Simulation summary

crystal, space group, system, experiment, method, remark, atomic volume [Å³/atom]
GaIn₂Zn₂Ge, P1, ε_biax = +0.8% in the (001) plane, -, r2SCAN, -, 20.1
YPb₃Te₄, Cmmm, -, -, HSE06, -, 34.0
CsCl-type AlIr, -, -, -, HSE06, -, 13.3
PtGeNiSi₃, Pm, -, -, r2SCAN, -, 15.1
Ga₅In₂PSb₆, R3m, pressure: 1.5 GPa, -, PBEsol, -, 28.2
Ni₄PtFeMn₄, P4mm, ε_biax = +1.6% in the (001) plane, -, HSE06, -, 13.4
ordered Sn₂.₅Si₁.₅Pb, Imm2, ε_biax = +1% in the (001) plane, -, PBEsol, -, 31.0
Sc₃Y₃AsSe₅, Cm, -, -, PBEsol, -, 21.5
tin carbide, P3m1, -, -, PET-OMat-S (machine-learned potential), -, 16.7
ordered LiIn₀.₅Ga₀.₅SeTe, Fmm2, -, -, r2SCAN, -, 27.8
NiCuO₂, I4₁22, -, -, HISS, -, 10.1
Ni₂PtCoSi₅, Imm2, -, -, r2SCAN, -, 13.3
Ru₅Mo, Cmmm, -, -, vdW-DF-cx, -, 13.8
GeBiSbTe4, Cm, -1.2% biaxial strain in the (100) plane, -, r2SCAN+rVV10, -, 32.0
CrGeAl₂, I4/mmm, pressure: 15 GPa, -, r2SCAN, -, 13.2
InGaP2, P3m1, -1.5% biaxial strain in the (0001) plane, -, PET-OMAD-S (machine-learned potential), -, 22.2
Bi₂SnZn, Fm-3m, -, -, r2SCAN, -, 27.2
Ti₃Sb, Pm-3n, -, volume = 17.76 Å³/atom (diffraction), PBEsol, -, 17.0
CoPd, R-3m, at 3 GPa, -, SevenNet-l3i5 (machine-learned potential), -, 13.3
SnGd₄PTe₂, Cmmm, "ordered, space group P2/m, 62% unlike pairs", -, PET-OMat-S (machine-learned potential), -, 28.8
In2Ga3As2Sb3, Imm2, -, -, PBEsol, -, 28.4
La2CdS4, Fd-3m, -, -, LDA, -, 27.6
GaTi₃C, Pm-3m, -, -, HSE06, -, 14.1
cubic potassium hexachlorostannate, -, -, volume = 27.64 Å³/atom (diffraction), WC, -, 26.7
Sn₄AuNi₂, R-3m, ε_biax = +1.2% in the (11-20) plane, -, PET-MAD-S 1.6 (machine-learned potential), -, 20.0
ordered Ag₂FeSnSe₃.₅S₀.₅, Pm, pressure: 4 GPa, -, PBEsol, doubtful: this method may have relaxed the cell to another structure than the given one, 22.4
PdIr₄Nb₅, P4/mmm, uniaxial [001] strain of +1%, -, MACE-MPA-0 (machine-learned potential), -, 16.3
LiO₂Br, P4₂/ncm, -, -, HSE06+D3, -, 14.3
trititanium aluminide, Pm-3n, -, "Ti3Al (P63/mmc): volume = 16.72 Å³/atom (300 K, diffraction)", PET-MAD-S 1.6 (machine-learned potential), -, 16.6
Rh3Co4Ru, Cm, -, -, PBEsol, -, 12.0
tungsten disulfide, P-6m2, pressure: 2 GPa, WS2 (R3m) at ambient pressure: volume = 17.74 Å³/atom (diffraction), HSE06+D3, -, 17.6
In₄Ca₃O₉, R32, -, -, SevenNet-l3i5 (machine-learned potential), -, 14.3